First-principles data

rhombohedral LaCrO3
functional: mBEEF
remark: not the ground state; doubtful: it includes the strain energy of another functional's geometry
energy of formation: -3.17 eV/atom
expt.: LaCrO3 (Pnma): formation enthalpy = -1536 kJ/mol, or -3.184 eV/atom (298.15 K, from solid-state cell emf measured at 875-1175 K)

Zn2SnO4 (No. 121)
functional: r2SCAN
energy of formation: -1.51 eV/atom

LaRuIrP2 (I-4m2)
functional: PBEsol
energy of formation: -1.06 eV/atom

YSc2GaC (No. 123)
functional: vdW-DF2
remark: doubtful: it includes the strain energy of another functional's geometry
energy of formation: -0.61 eV/atom

Sc2TiRuAl2 (No. 107)
functional: PBEsol
energy of formation: -0.51 eV/atom

CaIr2O6 (No. 162)
functional: PBEsol
energy of formation: -1.31 eV/atom

AlB4N5 (I-4m2)
functional: SevenNet-l3i5 (machine-learned potential)
energy of formation: -1.06 eV/atom

ordered Mg0.4Zn0.6S0.6Se0.4 (No. 160)
functional: r2SCAN+rVV10+SOC
energy of formation: -1.15 eV/atom

Rh2AgCu3 (No. 123)
functional: PBEsol
energy of formation: 0.13 eV/atom

Co8AgPd (No. 12)
functional: MACE-MPA-0 (machine-learned potential)
energy of formation: 0.14 eV/atom

La2AgP2O (C2/m)
functional: AM05
remark: doubtful: it includes the strain energy of another functional's geometry
energy of formation: -1.72 eV/atom

SrIrCoSi2 (No. 119)
functional: AM05
energy of formation: -0.72 eV/atom